DFT results

In the lab, ZnSc2Se4 (Fd-3m) shows a band gap of 1.35 eV (powder, diffuse reflectance). At the hybrid DFT (HSE06) level, ZnSc2Se4 (Fd-3m) shows a theoretical VBM–CBM gap of 1.0 eV. At the hybrid DFT (HSE06) level, Ni$_{2}$MnTe$_{3}$ (#11) shows a theoretical VBM–CBM gap of 0.0 eV. According to r²SCAN+rVV10, Rb2CaCd2Te4 (C2/m) has a theoretical VBM–CBM gap of 1.8 eV. At the hybrid DFT (HSE06) level, InAl3Sb4 (P-43m) shows a theoretical VBM–CBM gap of 1.5 eV. According to DFT (r2SCAN), Mg$_{3}$In$_{2}$Sn$_{4}$ (#12) has a theoretical VBM–CBM gap of 0.0 eV. At the hybrid DFT (HSE06) level, C$_{10}$H$_{9}$NO$_{5}$S (#2) shows a theoretical VBM–CBM gap of 4.7 eV. According to hybrid DFT (HSE06), C$_{8}$H$_{16}$N$_{4}$O$_{2}$ (#14) has a theoretical VBM–CBM gap of 6.2 eV. According to hybrid DFT (HSE06), URhGeO (#129) has a theoretical VBM–CBM gap of 0.0 eV.